* Ag<sub>2</sub>S<sub>2</sub>SnTe (Cmc2<sub>1</sub>, no. 36), uniaxial strain ε = +1% along [100]: DFT-r2SCAN atomic volume 27.3 Å³/atom
* C10H10Br4 (P21/c), at 4 GPa: rVV10 atomic volume 10.6 Å³/atom [experimental value: C10H10Br4 (P21/c) at ambient pressure: volume 12.87 Å³/atom (298 K, diffraction)]
* Ir<sub>3</sub>SrZn<sub>2</sub> (P6/mmm, no. 191): SevenNet-0 (machine-learned potential) single-crystal elastic constant C44 26.66 GPa, VRH Poisson's ratio 0.386, longitudinal sound speed in the polycrystalline material 3.968 km s⁻¹, polycrystalline transverse sound velocity 1.712 km s⁻¹, Θ<sub>D</sub> (elastic) 219.4 K
* C2H4O2SSe (Pc): r2SCAN+rVV10 electron band mass 1.14 m₀
* trirutile-type magnesium tantalate, (001)-plane biaxial strain: -4.5%: DFT (LDA) (remark: doubtful) electron band mass 1.09 m₀
* Ga<sub>3</sub>La<sub>4</sub>O<sub>12</sub>Sc (P-1, no. 2), fixed La<sub>4</sub>AlGa<sub>3</sub>O<sub>12</sub> cell: DFT-PBEsol B<sub>0</sub> 212 GPa
* ordered Ag<sub>5</sub>Te<sub>2</sub>Se<sub>0.5</sub>S<sub>0.5</sub> (C2, no. 5): DFT-PBEsol atomic volume 24.2 Å³/atom
* wurtzite AlN (P63mc), +3.38% shear strain between [11-20] and [1-100]: CHGNet 0.3.0 (machine-learned potential) total energy per atom referenced to zero strain 2.684 meV/atom, shearing stress 2.461 GPa
* KLiNaNiO<sub>2</sub> (I-4m2, no. 119): DFT-r2SCAN (remark: without LO-TO splitting) ω<sub>max</sub>(Γ) 658 cm⁻¹
* Se<sub>4</sub>SrY<sub>2</sub> (P2/m, no. 10): PET-OMAD-S (machine-learned potential) ΔH<sub>f</sub> -1.96 eV atom⁻¹
* ordered Hg<sub>0.5</sub>Zn<sub>0.5</sub>S<sub>0.5</sub>Se<sub>0.5</sub> (P6<sub>3</sub>mc, no. 186): DFT-HSE06 electron band mass 0.10 m₀
* C50H48N6S2 (P-1): HSE06+D3(BJ) (remark: doubtful) m<sub>h</sub>* (harmonic average over directions) 2.345 m₀